DFT results

## lithium beryllium phosphate (LiBePO4) (#82)
DFT-HSE06 results
calculated least direct gap: 9.02 eV
density: 2.68 g/cm³
energy above competing phases: 12 meV/atom

## NaLiGeO3 (#12)
DFT-HSE06 results
calculated least direct gap: 6.02 eV
density: 4.42 g/cm³
energy above competing phases: 53 meV/atom

## Ti3Cr3BP2 (#189)
DFT-r2SCAN results
largest atomic moment: 1.34 μB
magnetisation: 0.34 T
size of the spin polarisation at Fermi level: 71 %
lead of parallel spins over the best other order: 43 meV per magnetic atom

## NaNiMoF6 (#102)
r2SCAN+U results
calculated band gap: 3.57 eV

## Cs4Cl5 (#65)
DFT-PBE results
calculated band gap: 2.61 eV

## beryllium carbonate (BeCO3) (#28)
DFT-HSE06 results
calculated least direct gap: 8.01 eV

## ScFeH7 (#160)
DFT-PBE results
energy of formation: -0.21 eV/atom

## EuBiO4 (#13), species: H2, start: crystal
r2SCAN+rVV10 results
remark: the crystal is unstable
energy given off on taking up H2: 3.13 eV per molecule

## CsLiTe2 (I4/mcm)
DFT-r2SCAN results
volume: 40.0 Å³/atom

## Ba2SrCl6 (#189)
r2SCAN+rVV10 results
density: 3.88 g/cm³
energy above competing phases: -4 meV/atom
cohesive energy: 4.59 eV/atom

## NaLaW2O8 (I-4), gap: HSE06, wavelength: 589, thickness: 500
an independent-particle absorption spectrum (r2SCAN, shifted to HSE06's gap) results
Abbe number: 36.5

## BaVSi2O7 (I4/m)
r2SCAN+U results
calculated band gap: 2.53 eV

## LuZrNS2 (#14)
DFT-HSE06 results
volume: 17.8 Å³/atom

## CsRbI2 (R-3m)
DFT-r2SCAN results
density: 3.58 g/cm³
energy above competing phases: 5 meV/atom
cohesive energy: 2.73 eV/atom

## K3Cr4S8 (#160)
DFT-r2SCAN results
volume: 21.3 Å³/atom

## Rb2NaTlF6 (#225)
r2SCAN0 results
net moment: 0.00 μB/atom

## Ag2AlBS4 (#7)
DFT-r2SCAN results
energy of formation: -0.61 eV/atom

## K2SrMgSb2 (#26)
HSEsol results
net moment: 0.00 μB/atom

## SeO2 (P42/mbc)
r2SCAN+rVV10 results
net moment: 0.00 μB/atom

## Tl2C15F2 (#1)
r2SCAN+rVV10 results
energy of formation: -0.37 eV/atom

## K2TlVSe4 (#121)
DFT-HSE06 results
calculated band gap: 2.12 eV

## NiHfTa2O8 (#35)
DFT-PBE results
largest atomic moment: 1.55 μB
magnetisation: 0.00 T
lead of parallel spins over the best other order: -12 meV per magnetic atom

## TiICl2 (#63)
r2SCAN+U+rVV10 results
volume: 29.8 Å³/atom

## Cs2CuTaSe4 (#5)
r2SCAN+rVV10 results
density: 5.22 g/cm³
energy above competing phases: -12 meV/atom
cohesive energy: 4.26 eV/atom

## SrPbFe2O5 (#129)
DFT-r2SCAN results
volume: 13.2 Å³/atom

## Ti2Fe3Be (#194)
DFT-r2SCAN results
volume: 12.3 Å³/atom

## LiNiFe2O4 (#1)
r2SCAN+U results
volume: 9.3 Å³/atom

## LiBaPO4 (P31c)
DFT-r2SCAN results
energy of formation: -2.93 eV/atom

## ErIrGe3 (#107)
DFT-PBE results
volume: 19.3 Å³/atom

## LaCo2Cu3 (#191)
DFT-PBE results
volume: 15.0 Å³/atom

## UNpF9 (#89)
DFT-r2SCAN results
largest atomic moment: 2.66 μB
magnetisation: 0.35 T
lead of parallel spins over the best other order: 1 meV per magnetic atom

## NaMn(CN)3 (#148)
DFT-r2SCAN results
volume: 14.5 Å³/atom
observed: volume = 15.21 Å³/atom (300 K, diffraction)